{"compound": "Ta5Ni6Sn6", "space_group": "Cm", "method": "PBEsol", "volume [Å³/atom]": 18}
{"compound": "Ni6Sn2GeSi", "space_group": "P-6m2", "method": "PBEsol", "volume [Å³/atom]": 13}
{"compound": "RbSrCl3", "space_group": "Pnma", "method": "r²SCAN+rVV10", "volume [Å³/atom]": 30}
{"compound": "Ti2Co2Ga10H", "space_group": "I4mm", "system": "spin-restricted", "method": "r2SCAN", "volume [Å³/atom]": 14}
{"compound": "layered perovskite LiYTiO4", "space_group": "P-421m", "method": "r²SCAN+rVV10", "volume [Å³/atom]": 11}
{"compound": "ErOs3B2", "space_group": "P6/mmm", "method": "r2SCAN", "volume [Å³/atom]": 13}
{"compound": "tetragonal BaCoS2", "space_group": "P4/nmm", "method": "r²SCAN+rVV10", "volume [Å³/atom]": 22, "experimental value": "volume = 23.32 Å³/atom (diffraction)"}
{"compound": "NaLiMoO4", "space_group": "Pnma", "method": "r2SCAN", "volume [Å³/atom]": 14}